Calculated properties

Crystal & Space group & System & Method & Remark & Result & measured \\
\hline
monoclinic Cu$_2$ZnSiO$_4$ & C2/m & - & HSE06 & - & bulk modulus 163 GPa & - \\
monoclinic In$_3$Ga$_4$NAs$_6$ & Cm & - & r2SCAN & - & mean bond length between the N site and its 4 nearest neighbours 2.197 Å & - \\
tetragonal BaSn$_2$S$_3$ & I4/mmm & - & AM05 & - & V/N 27.4 Å³ per atom & BaSn2S3 (P21/m): volume = 26.70 Å³/atom (diffraction) \\
cubic BaSrPdAg & F$\bar{4}$3m & - & HISS & - & bulk modulus 30 GPa & - \\
tetragonal Rb$_2$ZrCl$_4$Br$_2$ & I4/m & - & rSCAN & doubtful: it includes the strain energy of another functional's geometry & formation energy from the elements -2.17 eV per atom & - \\
hexagonal YRu$_6$P$_4$ & P$\bar{6}$m2 & - & PET-OMAD-S (machine-learned potential) & - & formation energy from the elements -0.83 eV per atom & - \\
K2TlAsF6 & R3 & - & r2SCAN & doubtful: two programs disagree under PBEsol & unit cell dimension c 14.66 Å & - \\
trigonal YCu$_2$As$_2$ & P$\bar{3}$m1 & - & WC & - & computed band-gap energy 0.00 eV & - \\
orthorhombic CsAg$_2$I$_3$ & Immm & - & HSE06 & - & computed E$_g$ (direct) 3.158 eV & - \\
triclinic ordered Mg$_{0.5}$Zn$_{0.5}$SiSb$_{1.5}$P$_{0.5}$ & P1 & - & PBEsol+D3(BJ) & - & computed E$_g$ (direct) 0.639 eV & - \\
rhombohedral ZrS$_2$ & R$\bar{3}$m & (0001) plane strained biaxially by +0.5% & HSE06+D3(BJ) & - & V/N 21.7 Å³ per atom & - \\
trigonal Sn$_2$PtS$_3$Se$_3$ & P3m1 & uniaxially strained by +2.4% along [0001] & HISS & - & computed E$_g$ (direct) 2.107 eV & - \\
tetragonal MoAgNi$_2$ & I4/mmm & - & PBEsol & - & V/N 13.0 Å³ per atom & - \\
beta-TaNO & P21/c & +0.8% biaxial strain in the (010) plane & r2SCAN & - & softest optical mode frequency at q = 0 (negative if unstable) 128.4 cm-1; orientationally averaged electronic relative permittivity ε$_r$,∞ 7.878; orientationally averaged refractive index in the long-wavelength limit 2.807 & - \\
NaAlGe & F-43m & - & PBEsol & - & mass per unit volume 3.241 g cm⁻³; nearest-neighbor distance averaged over all atoms 2.732 Å; length of lattice vector a 6.310 Å; mean bond length between the Na site and its 4 nearest neighbours 2.732 Å & - \\
RbLi2F3 & I4/mmm & - & r2SCAN & - & formation energy from the elements -3.10 eV per atom & - \\
Y7ScO4 & C2 & - & LDA & - & density of states within about 0.4 eV of the Fermi energy 0.708 states/eV per atom & - \\
trigonal Ba$_2$Au & P$\bar{3}$m1 & [11$\bar{2}$0]–[0001] shear strain: +3% & r2SCAN & without LO-TO splitting & highest optical phonon frequency at Γ 85 cm-1 & - \\
monoclinic ordered SrPbGeSb$_{1.5}$As$_{0.5}$ & Cm & - & B3LYP & doubtful: it includes the strain energy of another functional's geometry & enthalpy of mixing ΔH$_{mix}$ from the Cm end members Sr$_2$Ge$_4$Sb$_3$As and Sr$_2$Pb$_4$Sb$_3$As 18.71 meV/atom & - \\
monoclinic ordered Ta$_5$Mo$_{0.5}$W$_{0.5}$ & C2/m & - & PBEsol & - & density of states within about 0.4 eV of the Fermi energy 1.113 states/eV per atom & - \\
rhombohedral AuSn$_2$Sb & R$\bar{3}$m & - & PBEsol & - & V/N 25.1 Å³ per atom & - \\
tetragonal YZrTaO$_6$ & P4$_2$nm & - & SevenNet-l3i5 (machine-learned potential) & - & G$_H$ 78.17 GPa; polycrystalline Young's modulus (Hill) 205.8 GPa; second-order elastic constant C$_{11}$ 230.5 GPa; second-order elastic constant C$_{12}$ 165.8 GPa; second-order elastic constant C$_{13}$ 130.7 GPa; second-order elastic constant C$_{33}$ 392.4 GPa & - \\
rhombohedral ordered Cd$_{0.4}$Hg$_{0.6}$Te & R3m & (0001) plane strained biaxially by -1% & optB88-vdW & - & computed band-gap energy 0.00 eV & - \\
Ca3Sb2S4Te2 & R-3m & - & rVV10 & - & hole eff. mass (directional harmonic avg.) 0.554 m_0; G$_H$ 25.11 GPa; polycrystalline Young's modulus (Hill) 62.95 GPa; second-order elastic constant C$_{11}$ 90.33 GPa; second-order elastic constant C$_{12}$ 25.32 GPa & - \\
triclinic NaBaAgSnTeS$_3$ & P1 & - & PBEsol & - & V/N 26.8 Å³ per atom & - \\
tetragonal CsRb$_2$MnO$_4$ & I$\bar{4}$ & constrained to the CsRb$_2$ReO$_4$ lattice & PBEsol & - & net magnetization 0.25 μB per atom & - \\
rhombohedral TaPdS$_2$ & R$\bar{3}$m & constrained to the VPdS$_2$ lattice & r2SCAN & - & computed band-gap energy 0.00 eV & - \\
B5N3PAs & Imm2 & +0.75% shear strain between [001] and [100] & SG4 & - & strain energy per atom 0.354 meV/atom; shear stress τ 1.844 GPa & - \\
trigonal NaHgBiF$_6$ & P3 & - & PBEsol & - & formation energy from the elements -2.19 eV per atom & - \\
trigonal ordered ZnS$_{0.5}$Te$_{0.5}$ & P3m1 & uniaxially strained by +3% along [11$\bar{2}$0] & MACE-MPA-0 (machine-learned potential) & - & strain energy per atom 3.465 meV/atom; uniaxial normal stress (compression negative) 1.480 GPa & - \\
tetragonal PdAg$_3$ & I4/mmm & - & HISS & - & computed band-gap energy 0.00 eV & - \\
SnCGeSi5 & Pmm2 & +6.75% shear strain between [001] and [010] & r²SCAN+D3(BJ) & - & density of states within about 0.2 eV of the Fermi energy 0.068 states/eV per atom & - \\